Calculations on an isolated sheet of MoS₃SeW [No. 8] (5L) with optB86b-vdW yield a computed bandgap energy of 0.00 eV.
With r2SCAN, we obtain for La₄OSn₂ [No. 139] an average volume per atom of 29.9 Å³/atom.
Calculations on the (110) surface of Ca3Ga4Si2 [C2/m] (7.8 Å film) with LDA yield an average DOS within approximately ±0.2 eV of the Fermi level of 0.520 states/eV per atom.
Calculations on a Cl-for-Te substitution (ClTe) in AsSc₂Te [No. 166] (1 out of 7) with LDA (remark: doubtful: it includes the strain energy of another functional's geometry) yield an energy of substitution of -0.44 eV.
Calculations on Ba₃Ir₃NiRu₂Sb₆ [No. 22] with PET-OMat-S (machine-learned potential) yield a ΔE_f of -0.45 eV/atom.
With PBEsol, we obtain for CrB-type BMo(100) (9.4 Å thick) an average DOS within approximately ±0.2 eV of the Fermi level of 0.562 states/eV per atom.
Calculations on a neutral native Ge interstitial (Geᵢ) in Ge₃Sn₂ [No. 80] (Sn-rich case, periodic cell with 30 atoms) with optB88-vdW (remark: doubtful: it includes the strain energy of another functional's geometry) yield a ΔE_f of 2.74 eV.
Calculations on Gd₂S₃ [No. 62] with PBEsol yield a length of lattice vector a of 7.243 Å, a cell length b of 3.897 Å and a lattice constant c of 15.06 Å. Measurements on it find a = 7.342, b = 3.932, c = 15.284 Å (293 K, diffraction, on the paper's own axes).
Calculations on a S-for-B substitution (SB) in BPt₃ [No. 182] (1 out of 6) with AM05 yield an average DOS within approximately ±0.4 eV of the Fermi level of 0.510 states/eV per atom.
Calculations on CuPS(010) [No. 62] (8.8 Å thick) with MS-PBEl yield an average DOS within approximately ±0.2 eV of the Fermi level of 0.360 states/eV per atom.
With SevenNet-0 (machine-learned potential), we obtain for CoNa₃O₂ [No. 136] an average volume per atom of 17.4 Å³/atom.
With r2SCAN+rVV10, we obtain for the (101) surface of Mn3Ni2 [P4/mmm] (10.8 Å film) a magnetization M of 2.76 μB per atom.
Calculations on TiIn2 [Cmmm] with MACE-MPA-0 (machine-learned potential) yield a modulus of rigidity (Hill average) of 34.87 GPa, a polycrystalline Young's modulus (Hill) of 91.25 GPa, a ν (Hill average) of 0.308, a polycrystalline longitudinal elastic wave velocity v_l of 4.086 km s⁻¹, a polycrystalline transverse sound velocity of 2.151 km s⁻¹ and a θ_D from elastic constants of 262.2 K.
With rev-vdW-DF2, we obtain for a Sb-for-Nb substitution (SbNb) in CNb₂ [No. 164] (1 out of 18) an average DOS within approximately ±0.4 eV of the Fermi level of 0.440 states/eV per atom.
Calculations on OZn(001) [No. 62] (13.0 Å thick) with PBEsol yield an E_vac − E_CBM of 4.51 eV. Experiment gives OZn (P63mc) an electron affinity of 4.4 eV (approximate value).
Calculations on a neutral P vacancy in Li6PO5Br [F-43m] (52-atom cell) with PBEsol+SOC yield a total spin magnetic moment of the cell of 4.998 μB, a highest spin moment of any atom of 0.982 μB and a highest atom-resolved orbital moment m_L in absolute value of 0.019 μB.